Simulation summary

Compound  Symmetry  Case  experiment  Functional  Result
ScZnCsSe₂S  Cmcm, orthorhombic  -  -  r²SCAN  average volume per atom 27.0 Å3/atom
Cr3Nb9S16  C2/m  -  -  r²SCAN  density ρ 5.09 g/cm3; decomposition energy ΔEd (compound minus competing phases) 18 meV per atom; cohesive energy of the solid 5.38 eV/atom
3R-CrCuO₂  -  -  smallest direct gap 3.24 eV (powder, 295 K, diffuse reflectance)  HSE06  calculated minimum direct energy gap 3.51 eV
Rh2In3Sb  Fmm2  (100) surface  -  RPBE  RPBE-calculated adsorption energy E_ads for CO -1.01 eV